Ca$_{5}$ZnIn$_{4}$, thin (110)-oriented layer, about 8 Å thick, with Tl for the outermost In / HSE06 / average DOS within approximately ±0.2 eV of the Fermi level: 0.575 states/eV per atom
La2Pt3NiIn2 in P3m1, neutral Ni-on-Pt antisite (next to 3 In, 4 La, 1 Ni and 3 Pt), 32-atom cell / r2SCAN+rVV10 / average DOS within approximately ±0.4 eV of the Fermi level: 0.507 states/eV per atom
tetragonal LaAuBi$_{2}$ in #129, Ni substituting for Au ($\mathrm{Ni_{Au}}$), 1 in 8 / HSE06 / ΔE$_{sub}$: 0.63 eV
NiV2Se4 in C2/m / r2SCAN / average volume per atom: 17.2 A^3/atom [measured: volume 17.41 Å³/atom (diffraction)]
Zr2Rh2In in P4/mbm, (100) surface, 7.5 Å film / r2SCAN+D3(BJ)-ATM+SOC / average DOS within approximately ±0.2 eV of the Fermi level: 0.600 states/eV per atom
tetragonal IrPt$_{4}$Pd$_{3}$(100) surface in #139, 5.8 Å film / PBEsol / γ$_{surf}$: 2.29 J m-2
tetragonal Mg$_{3}$WRh$_{4}$(100) surface in #139, 8.7 Å film / HSE06 / average DOS within approximately ±0.2 eV of the Fermi level: 0.348 states/eV per atom
tetragonal HfTi$_{4}$C$_{2}$N$_{3}$ in #107, Nb substituting for Hf ($\mathrm{Nb_{Hf}}$), 1 in 5 / rev-vdW-DF2 / average DOS within approximately ±0.4 eV of the Fermi level: 0.341 states/eV per atom
TbNi₂P₂(100) in #139, 3.8 Å slab / HSE06 / vacuum work function: 3.84 eV
tetragonal Ga$_{8}$Sn(110) surface in #139, 18.4 Å film / PBEsol / γ$_{surf}$: 0.68 J m-2
orthorhombic V$_{4}$W$_{4}$Sn in #44 / PBEsol / formation energy from the elements: 0.04 eV per atom
tetragonal Na$_{2}$MnSiSe$_{4}$ in #81, neutral Na vacancy ($\mathrm{V_{Na}}$) (site 1 of 3), 32-atom cell / r2SCAN / total spin moment m$_{s}$ of the cell: 1 μB / max. atomic spin moment m$_{s}$: 4.449 μB
monoclinic Ru$_{3}$Pt$_{2}$Ag in #8 / r2SCAN+SOC / calculated E$_{gap}$: 0.00 eV
tetragonal Ba$_{2}$La$_{4}$Sb$_{3}$O$_{2}$(101) surface in #139, 14.5 Å film / BEEF-vdW / vacuum work function: 2.71 eV
tetragonal WCo$_{8}$(001) surface in #139, 3.5 Å film / HSE06 / magnetic moment: 1.77 Bohr magnetons per atom
orthorhombic RbKC$_{2}$(010) surface in #62, 11.4 Å film / r2SCAN / EA: 0.46 eV
hexagonal Co$_{4}$PdNi in #187, neutral Pd vacancy ($\mathrm{V_{Pd}}$), 54-atom cell / PBEsol / average outward relaxation of the first-neighbor shell around the defect: -0.044 Å / maximum host-atom displacement: 0.059 Å
hexagonal Ti$_{5}$Si$_{3}$ in #193, Zn substituting for Si ($\mathrm{Zn_{Si}}$), 1 in 18 / HSE06 / ΔE$_{sub}$: 2.15 eV
monoclinic Sn$_{6}$GeSi$_{9}$ in #8, B substituting for Si ($\mathrm{B_{Si}}$) (site 8 of 9), 1 in 27 / vdW-DF3-opt2 / calculated electronic gap between occupied and empty levels: 0.000 eV
Mg$_{4}$In$_{5}$Ga, thin (001)-oriented layer, about 14 Å thick (on the ordered crystal's own axes) / BEEF-vdW (remark: doubtful) / average DOS within approximately ±0.2 eV of the Fermi level: 0.393 states/eV per atom
WReSe4 in Pmmn / r2SCAN+D3(BJ) / average DOS within approximately ±0.4 eV of the Fermi level: 0.367 states/eV per atom
trigonal ScAl$_{5}$N$_{6}$ in #156, neutral Al vacancy ($\mathrm{V_{Al}}$) (site 3 of 5), 48-atom cell / r2SCAN+D3(BJ) (remark: doubtful) / calculated largest gap near E$_{F}$: 0.916 eV
Ru2B3 in P63/mmc, Cr substituting for Ru, 1 in 16 / SG4 / average DOS within approximately ±0.4 eV of the Fermi level: 0.223 states/eV per atom
orthorhombic Pd$_{4}$Te(010) surface in #43, 6.6 Å film / PBEsol / calculated E$_{gap}$: 0.00 eV
monoclinic Si$_{5}$CGe$_{4}$ in #8 / HSEsol / average DOS within approximately ±0.4 eV of the Fermi level: 0.029 states/eV per atom
Sn3Si5C3Ge5 in Pm, P substituting for Ge (site 1 of 5), 1 in 10 / PBEsol / ΔE$_{sub}$: -0.26 eV
orthorhombic NbPtGe(001) surface in #62, 15.0 Å film / r2SCAN / vacuum work function: 4.53 eV
BiNiF6 in R-3 / LDA / average DOS within approximately ±0.4 eV of the Fermi level: 0.598 states/eV per atom / max. atomic spin moment m$_{s}$: 1.456 μB
tetragonal La$_{2}$SnGe$_{2}$ in #127 / r2SCAN+D3(BJ) / average DOS within approximately ±0.4 eV of the Fermi level: 0.428 states/eV per atom
hexagonal Mo$_{2}$STe$_{3}$ in #187, neutral S interstitial ($\mathrm{S_{i}}$), 48-atom cell / rVV10 / calculated electronic gap between occupied and empty levels: 0.000 eV
trigonal MgLaAg in #157, Cd substituting for Ag ($\mathrm{Cd_{Ag}}$) (next to 3 La and 6 Mg), 1 in 9 / PET-MAD-S 1.6 (machine-learned potential) / ΔE$_{sub}$: 0.03 eV
Cd2HgZnSe4 in P-4m2, neutral Cd vacancy, 32-atom cell, from the pure elements / PET-OMAD-S+D3(BJ) (machine-learned potential) / defect formation energy: 2.80 eV